C15 CaAl2 (Fd-3m); PET-MAD (a learned potential that was trained on r2SCAN), at its own relaxed structure and not DFT's; formation energy -0.4 eV/atom [lab value: formation enthalpy -100 kJ/mol, or -0.346 eV/atom]
anti-ReO3 Cu3N; GGA-PBE; formation energy 0.3 eV/atom [lab value: formation enthalpy 74.4 kJ/mol (D0_9, 298.15 K)]
ZrCl4 (P2/c); vdW-DF-cx; formation energy -2.0 eV/atom [lab value: formation enthalpy -230 kcal/mol (298 K)]
orthorhombic EuMnO3; PBE+D3; formation energy -2.5 eV/atom
N6Sr (Fddd); GGA-PBE; formation energy -0.2 eV/atom [lab value: formation enthalpy 1.7 kcal/mol]
β-Ag2MoO4; GGA-PBE; formation energy -1.2 eV/atom [lab value: formation enthalpy -200.4 kcal/mol]
B3CsGeO7 (Pna21); revTPSS; formation energy -2.2 eV/atom
zinc-blende CdS (F-43m); rev-vdW-DF2; formation energy -0.7 eV/atom [lab value: formation enthalpy -147.6 kJ/mol (powder, 298 K, oxide melt drop solution calorimetry)]
zinc-blende CdTe; PBE+D3; formation energy -0.4 eV/atom [lab value: formation enthalpy -22.1 kcal/mol (zincblende)]
orthorhombic CuGeO3 (Pmma); HSEsol; formation energy -1.4 eV/atom
Ba3O15Sr2Ti5 (C2/m); MS2; formation energy -3.3 eV/atom
Ga2GeS6Sn (Fdd2); r²SCAN; formation energy -0.6 eV/atom
A15 Nb3Pb (Pm-3n); r2SCAN+D4; formation energy 0.0 eV/atom [lab value: formation enthalpy -41.6 kJ/mol (high-temperature direct synthesis calorimetry)]
rock-salt SrTe (Fm-3m); r2SCAN-L; formation energy -2.0 eV/atom
α-MoSi2 (I4/mmm); revTPSS; formation energy -0.7 eV/atom [lab value: formation enthalpy -31.48 kcal/mol (298 K)]
CeRu2Si2 (I4/mmm); r2SCAN0; formation energy -1.2 eV/atom
SrAuSi3 (I4mm); r²SCAN; formation energy -0.4 eV/atom
CaZn2 (Imma); rev-vdW-DF2; formation energy -0.3 eV/atom [lab value: formation enthalpy -0.325 eV/atom (298 K)]
chalcopyrite ZnGeP2 (I-42d); r²SCAN; formation energy -0.3 eV/atom [lab value: formation enthalpy -96.7 kJ/mol]
KOH (P21/c); rVV10; formation energy -1.5 eV/atom [lab value: KOH (monoclinic, P21/m): formation enthalpy -424.7 kJ/mol (298.15 K)]
Ir2S3 (Pbcn); revTPSS; formation energy -0.3 eV/atom [lab value: formation enthalpy -234 kJ/mol]
spinel-type C4K2N4Zn; rev-vdW-DF2; formation energy -0.2 eV/atom [lab value: formation enthalpy -100 kJ/mol (298 K)]
orthorhombic FeGdO3; revPBE+D3; formation energy -2.4 eV/atom [lab value: formation enthalpy -1370 kJ/mol, or -2.83 eV/atom (compiled experimental thermochemistry)]
Al5Co2 (P63/mmc); r2SCAN+D4; formation energy -0.4 eV/atom [lab value: formation enthalpy -70 kcal/mol (hexagonal)]
pyrite-type OsSe2; OFR2; formation energy -0.3 eV/atom [lab value: formation enthalpy -28.7 kcal/mol, or -0.415 eV/atom (298 K)]
Cs2CuNbSe4 (Fddd); GGA-PBE; formation energy -1.0 eV/atom
Ba2BiInSe5 (Cmc21); HSE06+D3; formation energy -1.4 eV/atom
BNaO2 (R-3c); BEEF-vdW, with its ensemble's spread; formation energy -2.3 eV/atom [lab value: formation enthalpy -975.7 kJ/mol, or -2.528 eV/atom (298 K)]
SiS2-type BeCl2; rev-vdW-DF2; formation energy -1.6 eV/atom [lab value: formation enthalpy -494 kJ/mol (SiS2 type)]
monoclinic KClO3 (P21/m); optB86b-vdW; formation energy -0.9 eV/atom [lab value: formation enthalpy -397.7 kJ/mol (298.15 K, National Bureau of Standards evaluation of thermochemical measurements)]
Cu2ZnSnS4 (I-4); r²SCAN; formation energy -0.6 eV/atom [lab value: formation enthalpy -468 kJ/mol, or -0.606 eV per atom (at 298 K, by reaction calorimetry from simple sulphides)]
Cr5Ge3 (I4/mcm); vdW-DF2; formation energy 0.2 eV/atom